DFT results

crystal & space group & system & functional & result & observed \\
\hline
wurtzite InAs & P63mc & - & PET-MAD-S 1.6 (machine-learned potential) & Hill shear modulus 26.85 GPa; aggregate Young's modulus Y (VRH) 69.51 GPa; elastic stiffness coefficient c11 94.28 GPa; elastic stiffness coefficient c12 41.69 GPa; elastic stiffness coefficient c13 30.85 GPa; elastic stiffness coefficient c33 111.7 GPa & InAs (F-43m): shear modulus 28 GPa, Young's modulus 74 GPa \\
C15 HfZn2 & Fd-3m & - & PET-OMat-S (machine-learned potential) & Hill shear modulus 65.03 GPa; aggregate Young's modulus Y (VRH) 163.1 GPa; elastic stiffness coefficient c11 190.2 GPa; elastic stiffness coefficient c12 70.31 GPa; elastic stiffness coefficient c44 68.65 GPa & - \\
SnTe & R3m & - & PET-OMat-S (machine-learned potential) & Hill shear modulus 15.38 GPa; aggregate Young's modulus Y (VRH) 38.54 GPa; elastic stiffness coefficient c11 57.81 GPa; elastic stiffness coefficient c12 15.55 GPa; elastic stiffness coefficient c13 19.58 GPa; elastic stiffness coefficient c33 25.82 GPa & SnTe (Fm-3m): shear modulus 20.8 GPa (isotropic average of measured elastic constants), Young's modulus 51.2 GPa (ultrasonic pulse echo) \\
Pb₂ZrSnO₆ & P4/mmm, tetragonal & - & PBE & Hill shear modulus 77.96 GPa; aggregate Young's modulus Y (VRH) 199.9 GPa; elastic stiffness coefficient c11 256.5 GPa; elastic stiffness coefficient c12 116.2 GPa; elastic stiffness coefficient c13 90.01 GPa & - \\
B1 LaP & - & - & PBE & Hill shear modulus 46.11 GPa; aggregate Young's modulus Y (VRH) 114.5 GPa; elastic stiffness coefficient c11 166.4 GPa; elastic stiffness coefficient c12 27.88 GPa; elastic stiffness coefficient c44 34.93 GPa; Hill-averaged Poisson ratio 0.242 & - \\
WMo₇ & P2/m, monoclinic & - & PET-MAD-S 1.6 (machine-learned potential) & Hill shear modulus 102.3 GPa; aggregate Young's modulus Y (VRH) 258.0 GPa & - \\
Ba₂AlNbO₆ & Fm3̄m, cubic & - & SevenNet-0+D3(BJ) (machine-learned potential) & Hill shear modulus 86.62 GPa; aggregate Young's modulus Y (VRH) 219.6 GPa; Hill-averaged Poisson ratio 0.268; polycrystalline longitudinal sound velocity 6.578 km/s; S-wave velocity of the polycrystalline material 3.705 km/s; Debye temperature (elastic) 523.1 K & - \\
Ag₂S & Pn3̄m, cubic & - & PBE & Hill shear modulus 1.07 GPa; aggregate Young's modulus Y (VRH) 3.18 GPa; elastic stiffness coefficient c11 44.17 GPa; elastic stiffness coefficient c12 41.84 GPa; elastic stiffness coefficient c44 1.01 GPa & - \\
Sc₂AlN₃ & I4/mmm, tetragonal & - & PBEsol & Hill shear modulus 166.4 GPa; aggregate Young's modulus Y (VRH) 397.7 GPa; elastic stiffness coefficient c11 445.5 GPa; elastic stiffness coefficient c12 69.45 GPa; elastic stiffness coefficient c13 130.0 GPa; elastic stiffness coefficient c33 408.0 GPa & - \\
α-SnSe & Pnma & - & LDA & Hill shear modulus 22.43 GPa; aggregate Young's modulus Y (VRH) 56.23 GPa; Hill-averaged Poisson ratio 0.253 & shear modulus 16 GPa (α), Young's modulus 39 GPa (α), Poisson's ratio 0.22 (α) \\
hexagonal BN & - & relaxed from P63/mmc & rev-vdW-DF2 & Hill shear modulus 92.92 GPa; aggregate Young's modulus Y (VRH) 227.8 GPa; relative energy E_rel (reference: Fmm2 structure) 0.020 meV per atom & Young's modulus 35 GPa (hexagonal, ceramic, hot-pressed, perpendicular direction); BN (zincblende, F-43m): shear modulus 399 GPa (single crystal, Brillouin scattering) \\
Hg2SeTe & R3m & - & r²SCAN & Hill shear modulus 12.76 GPa; aggregate Young's modulus Y (VRH) 34.92 GPa; elastic stiffness coefficient c11 66.12 GPa; elastic stiffness coefficient c12 34.83 GPa; elastic stiffness coefficient c13 30.73 GPa; elastic stiffness coefficient c33 71.65 GPa & - \\
YTaO₄ & Cmmm, orthorhombic & - & MACE-MPA-0 (machine-learned potential) & Hill shear modulus 75.10 GPa; aggregate Young's modulus Y (VRH) 196.5 GPa; Hill-averaged Poisson ratio 0.308; polycrystalline longitudinal sound velocity 6.314 km/s; S-wave velocity of the polycrystalline material 3.324 km/s; Debye temperature (elastic) 463.6 K & YTaO4 (P2/c): Young's modulus 182 GPa (film, nanoindentation) \\
BaCaHf₂O₆ & P4/mmm, tetragonal & - & SevenNet-l3i5 (machine-learned potential) & Hill shear modulus 88.18 GPa; aggregate Young's modulus Y (VRH) 224.0 GPa; elastic stiffness coefficient c11 326.1 GPa; elastic stiffness coefficient c12 83.61 GPa; elastic stiffness coefficient c13 77.74 GPa; elastic stiffness coefficient c33 329.6 GPa & - \\
ZrCrMnOs & I-4m2 & - & PET-OMat-S (machine-learned potential) & Hill shear modulus 53.53 GPa; aggregate Young's modulus Y (VRH) 145.6 GPa; maximum zone-centre phonon frequency ω_max of the modelled cell 270.8 cm-1; Hill-averaged Poisson ratio 0.360; polycrystalline longitudinal sound velocity 4.745 km/s; S-wave velocity of the polycrystalline material 2.219 km/s & - \\
CaYPS & P4/mmm, tetragonal & keeping the CaYAsS lattice & SevenNet-0 (machine-learned potential) & Hill shear modulus 32.73 GPa; aggregate Young's modulus Y (VRH) 82.06 GPa; elastic stiffness coefficient c11 96.91 GPa; elastic stiffness coefficient c12 39.59 GPa; elastic stiffness coefficient c13 29.48 GPa; elastic stiffness coefficient c33 108.7 GPa & - \\
rutile HfO₂ & - & - & PBE & Hill shear modulus 104.4 GPa; aggregate Young's modulus Y (VRH) 269.4 GPa; relative energy E_rel (reference: P21/c structure) 23.72 meV per atom; Hill-averaged Poisson ratio 0.289; polycrystalline longitudinal sound velocity 6.196 km/s & HfO2 (P21/c): shear modulus 109.2 GPa (powder, sonic resonance at room temperature); HfO2 (phase not stated): Young's modulus 220 GPa, Poisson's ratio 0.2 \\
Li₆MnCl₈ & Fm3̄m, cubic & - & PBE & Hill shear modulus 16.47 GPa; aggregate Young's modulus Y (VRH) 41.40 GPa; elastic stiffness coefficient c11 44.59 GPa; elastic stiffness coefficient c12 20.22 GPa; elastic stiffness coefficient c44 20.16 GPa; largest local magnetic moment (spin contribution) 4.331 μB & - \\
galena (PbS) & - & - & LDA & Hill shear modulus 34.87 GPa; aggregate Young's modulus Y (VRH) 88.82 GPa; elastic stiffness coefficient c11 164.2 GPa; elastic stiffness coefficient c12 15.98 GPa; elastic stiffness coefficient c44 19.91 GPa; Hill-averaged Poisson ratio 0.274 & shear modulus 33 GPa (cubic, polycrystal, 293 K, isotropic average from single-crystal data), Young's modulus 84 GPa (cubic, polycrystal, 293 K, isotropic average from single-crystal data), C11 127 GPa (rock salt, 300 K), C12 29.8 GPa (galena, single crystal, 298 K), C44 24.8 GPa (cubic), Poisson's ratio 0.28 (300 K, ultrasonic pulse-echo) \\
wurtzite InN & P63mc & - & PET-MAD-S 1.6 (machine-learned potential) & Hill shear modulus 54.57 GPa; aggregate Young's modulus Y (VRH) 144.8 GPa; elastic stiffness coefficient c11 220.6 GPa; elastic stiffness coefficient c12 111.5 GPa; elastic stiffness coefficient c13 91.51 GPa; elastic stiffness coefficient c33 224.1 GPa & C12 104 GPa (wurtzite, 300 K); InN (P63mc): C11 225 GPa (film, grazing-incidence inelastic x-ray scattering), C13 108 GPa (film, grazing-incidence inelastic x-ray scattering), C33 265 GPa (film, grazing-incidence inelastic x-ray scattering) \\
GeSiO4 & Cmmm & - & PBE & Hill shear modulus 157.2 GPa; aggregate Young's modulus Y (VRH) 386.1 GPa; Hill-averaged Poisson ratio 0.228; polycrystalline longitudinal sound velocity 9.319 km/s; S-wave velocity of the polycrystalline material 5.529 km/s & - \\
GaAl₂Sb₃ & I4̄m2, tetragonal & - & PET-MAD-S 1.6 (machine-learned potential) & Hill shear modulus 26.74 GPa; aggregate Young's modulus Y (VRH) 68.15 GPa; elastic stiffness coefficient c11 91.59 GPa; elastic stiffness coefficient c12 20.79 GPa; elastic stiffness coefficient c13 38.54 GPa; elastic stiffness coefficient c33 74.14 GPa & - \\
NbV₃C₂N₂ & Pmm2, orthorhombic & - & PET-MAD-S 1.6 (machine-learned potential) & Hill shear modulus 208.9 GPa; aggregate Young's modulus Y (VRH) 501.8 GPa & - \\
W & - & - & EAM (force field) & Hill shear modulus 158.5 GPa; aggregate Young's modulus Y (VRH) 405.9 GPa; elastic stiffness coefficient c11 514.8 GPa; elastic stiffness coefficient c12 204.7 GPa; elastic stiffness coefficient c44 160.9 GPa; Hill-averaged Poisson ratio 0.280 & shear modulus 161 GPa (polycrystal, 293 K), Young's modulus 400 GPa (wire), C11 501 GPa (bcc, single crystal, 298 K), C12 204.6 GPa (bcc, 298 K), C44 160 GPa (bcc), Poisson's ratio 0.28 (wire) \\